DFT results

With r2SCAN, we obtain for orthorhombic Ti₁₅TeO₃₂ (No. 42) a heat of formation of -3.15 eV/atom.
Calculations on the (110) orthorhombic Te₂SO₇ surface (No. 31) with r2SCAN+rVV10 yield an E_surf of 0.49 J/m^2.
With HSE06, we obtain for trigonal MgAl₂Ge₂N₄ (No. 164) a calculated minimum direct band gap of 2.55 eV and a calculated band gap with SOC of 2.50 eV.
Calculations on triclinic Sr₁₆Ti₆IrNbO₃₂ (No. 2) with r2SCAN yield a m*e along the lightest axis of 0.69 m_e, a DOS effective mass of electrons mde of 2.88 m_e, a splitting between the lowest and next conduction bands at the conduction band minimum of 0.74 eV, a minimum CB to CB+1 separation ΔE_min around the CBM of 0.39 eV, an abs(Ec↑ − Ec↓) of 0.00 eV and a hole effective mass in the lightest direction of 3.52 m_e.
With r2SCAN, we obtain for FeNiB (C2) (remark: the magnetic order is undecided) a highest magnetic moment on any atom of 2.43 Bohr magnetons, a magnetic polarization J of 1.10 T, a modulus of the electron spin polarization P(EF) of 43 % and an energy of the lowest non-ferromagnetic order relative to the ferromagnetic state of 1 meV per magnetic atom.
With HSEsol, we obtain for triclinic Al₃TeSeS (No. 1) an atomic volume of 26.4 Å³/atom.
Calculations on monoclinic NaY₂S₃ (No. 12) with r2SCAN yield a calculated band gap Eg of 0.00 eV.
With r2SCAN, we obtain for BiAsO3 (P21/c) an atomic volume of 16.9 Å³/atom.
With r2SCAN+rVV10, we obtain for monoclinic CaBi₂O₄ (No. 12) a heat of formation of -1.90 eV/atom.
Calculations on the (011) surface of Fe2O3 (Pnnm) with r2SCAN yield a valence band maximum below the vacuum level of 6.02 eV. In experiments on Fe2O3 (hematite (alpha, corundum type), R-3c), the ionisation energy is 6.6 eV (film, photoelectron spectroscopy).
With r2SCAN+rVV10, we obtain for orthorhombic PdAs₂ (No. 58) a shear elastic modulus of 53 GPa and a Young's modulus (Y) of 139 GPa.
With r2SCAN+rVV10, we obtain for VMoO5 (P4/n) an atomic volume of 12.7 Å³/atom. In the lab, VMoO5 (P4/n) shows a volume of 13.30 Å³/atom (diffraction).
Calculations on HgNb2S4 (R-3m) with r2SCAN+rVV10 yield an atomic volume of 20.7 Å³/atom.
With PBEsol, we obtain for the (0001) hexagonal Ca₂Th₃Ge₃ surface (No. 193) an E_surf of 0.97 J/m^2.
With r2SCAN+rVV10, we obtain for tetragonal Ag₂CdGeSe₄ (No. 82) a heat of formation of -0.35 eV/atom.
With r2SCAN, we obtain for hexagonal Fe₆GeSb₃ (No. 176) a heat of formation of 0.10 eV/atom.